{"compound": "V-Cr-Ru compound V4CrRu", "space_group": "Cmmm", "method": "r2SCAN", "formation enthalpy [eV atom⁻¹]": -0.23}
{"compound": "lanthanum cobalt germanide (La12Co5Ge)", "space_group": "Immm", "method": "r2SCAN", "formation enthalpy [eV atom⁻¹]": -0.11}
{"compound": "hafnium iron hydride (HfFeH3)", "space_group": "Cmcm", "method": "r2SCAN", "formation enthalpy [eV atom⁻¹]": -0.32}
{"compound": "Sc-Cu-Au compound ScCu2Au", "space_group": "I4/mmm", "method": "r2SCAN", "formation enthalpy [eV atom⁻¹]": -0.38}
{"compound": "barium palladium silicide (Ba2Pd5Si4)", "space_group": "Fmmm", "method": "r2SCAN", "formation enthalpy [eV atom⁻¹]": -0.69}
{"compound": "Nb-Pd-Sn compound NbPd6Sn", "space_group": "P4/mmm", "method": "r2SCAN", "formation enthalpy [eV atom⁻¹]": -0.45}
{"compound": "thallium bismuth fluoride (TlBiF6)", "space_group": "P-31c", "method": "r2SCAN", "formation enthalpy [eV atom⁻¹]": -2.24}
{"compound": "Fe-Pd compound FePd3", "space_group": "P63/mmc", "method": "r2SCAN", "formation enthalpy [eV atom⁻¹]": -0.15, "measured": "FePd3 (Pm-3m): formation enthalpy -63.99 kJ/mol (high-temperature direct synthesis calorimetry)"}
{"compound": "strontium lanthanum silver selenide (SrLaAgSe3)", "space_group": "Pnma", "method": "r2SCAN+rVV10", "formation enthalpy [eV atom⁻¹]": -1.80}
{"compound": "barium yttrium chromium oxide (Ba2YCrO6)", "space_group": "Fm-3m", "method": "r2SCAN+U", "formation enthalpy [eV atom⁻¹]": -2.93}
{"compound": "Sc3AuZn8", "space_group": "R3m", "method": "r2SCAN", "formation enthalpy [eV atom⁻¹]": -0.37}
{"compound": "tantalum iron boride (Ta4FeB)", "space_group": "P4/mcc", "method": "r2SCAN", "formation enthalpy [eV atom⁻¹]": -0.26}
{"compound": "Zr2FeRu5B2", "space_group": "P4/mbm", "method": "r2SCAN", "formation enthalpy [eV atom⁻¹]": -0.58}
{"compound": "silver rhodium bromide (Ag5RhBr12)", "space_group": "C2/m", "method": "r2SCAN+rVV10", "formation enthalpy [eV atom⁻¹]": -0.35}
{"compound": "Li4MgPt2Zn", "space_group": "P-4m2", "method": "r2SCAN", "formation enthalpy [eV atom⁻¹]": -0.56}
{"compound": "Mn3O5F", "space_group": "P2/m", "method": "r2SCAN+U", "formation enthalpy [eV atom⁻¹]": -1.98}